Simulation summary

crystal	space group	case	theory	result	experimental value
Hf3TiC4	Cmmm	+3% shear strain between [010] and [100]	PET-MAD-S 1.6 (machine-learned potential)	E_strained − E_unstrained 5.492 meV atom⁻¹; τ 4.943 GPa	-
Cr2NbN3	Immm, #71	-	MACE-MPA-0 (machine-learned potential)	Voigt–Reuss–Hill shear modulus 71.54 GPa; E_Hill 194.4 GPa; Poisson's ratio (Voigt–Reuss–Hill average) 0.359; vL (polycrystal) 6.816 km s⁻¹; polycrystalline transverse sound velocity 3.200 km s⁻¹; θD from elastic constants 506.9 K	-
monoclinic HfO2	P21/c	-1.5% biaxial strain in the (100) plane	DFT-PBEsol	mean atomic volume 11.1 Å³ per atom	unstrained HfO2 (P21/c): volume = 11.53 Å³/atom (diffraction)
Ga5InN6	P3m1, #156	+0.5% biaxial strain in the (0001) plane	HSE06@PBE	theoretical band gap 1.95 eV	-